First-principles data

Crystal  Space group  System  observed  Theory  Remark  Total magnetic moment per atom [μB/atom]
RhNi4Cu4(100) surface  I4/mmm  thickness t = 7.6 Å  -  DFT-HSE06  doubtful: the run may have ended in a false, metastable or unconverged electronic or spin state  0.46
CoNiCu2  R-3m  -  -  HISS  doubtful: the cells may be in different spin or electronic states, so their differences needn't come from the stated change  0.70
VSnPtSe6  Cm  sheet, 1 layer  -  rVV10  -  0.11
TiCo4Ge6  -  thin film exposing the (100) face, film thickness ~9 Å, plane indexed on the ordered lattice  -  DFT-r2SCAN  -  0.28
VMnFeCo(110) surface  F-43m  thickness t = 8.0 Å  -  DFT-r2SCAN  doubtful  1.29
Y2FeC2(001) surface  C2/m  thickness t = 11.3 Å  -  DFT-HSE06  -  0.34
FeRuPd6Ni4  C2/m  -  -  DFT-PBEsol  doubtful: it relaxed to a cell whose proportions differ from the given one's by over 8%  0.73
Fe5Pt4Pd  P4/mmm  (110) surface, 3.8 Å film  -  DFT-r2SCAN  -  1.89
MnGeO3(001) surface  C2/c  thickness t = 7.7 Å  -  DFT (LDA)  not the ground state  1.00
Tb2Pd2In  P4/mbm  -  saturation moment per atom 3.82 μB (in a saturating field, 2 K, magnetisation up to 14 T along the easy c axis)  WC  -  2.37
CaMn2NP  -  (100) film, about 7 Å thick (on the ordered crystal's own axes), with Ni for the outermost Mn  -  DFT-PBEsol  -  0.18
RbGeVCl6  P312  -  -  DFT-PBEsol  -  0.22
NdCu2In  Fm-3m  (110) surface, 4.7 Å film  -  MS-B86bl  -  0.97
Fe2Pd8Sb(100) surface  C2/m  thickness t = 6.7 Å  -  HSE03  -  0.77
Fe3Ge(111) surface  Pm-3m  thickness t = 8.3 Å  -  WC  -  1.65
Cu3NiO4  Fmmm  -  -  r2SCAN-L  -  0.28
Fe3Co3Ni(11-20) surface  R3m  thickness t = 4.9 Å  -  DFT-r2SCAN  -  2.17
Mn5ZnGa4(110) surface  P4/mmm  thickness t = 7.6 Å  -  HSE03  -  1.99
Hf2VS6  R-3  -  -  rVV10  -  0.11
Gd2Te3  Pnma  -  -  HISS  -  2.80
Sb2CrS6  C2/m  sheet, 2 layers  -  DFT-r2SCAN  -  0.26
SnNi2S3  P-3m1  -  -  GAM  doubtful: it relaxed to a cell whose proportions differ from the given one's by over 8%  0.17
AgFeO2  -  thin film exposing the (001) face, ca. 10 Å thick, in the ordered crystal's own setting, outermost Ag sites occupied by Na  -  DFT-PBEsol  -  0.50
ZrTi2Co6P6  Fmmm  -  -  DFT-r2SCAN  -  0.27
Ru2CoAl3(11-20) surface  P-3m1  thickness t = 10.4 Å  -  DFT-r2SCAN  doubtful  0.08
XA-type Fe2CoSi  -  -  saturation moment per atom 1.3 μB (polycrystal, 1.8 K, SQUID magnetometry)  DFT-PBEsol  -  1.21
Hf3Mn2Pd  P4/mmm  (110) surface, 6.7 Å film  -  r2SCAN+rVV10  -  0.64
CaNi2O5  Pmmn  (100) surface, 3.6 Å film  -  vdW-DF2  -  0.25
Cr2CoB2  P4/mbm  -  -  BEEF-vdW  -  0.15
EuCuOSe(100) surface  P4/nmm  thickness t = 7.8 Å  -  DFT-r2SCAN  -  1.56
Pd5Ni  P4/mmm  -  -  DFT (LDA)  -  0.37
WCrFeAl  F-43m  -  -  DFT-r2SCAN  -  0.25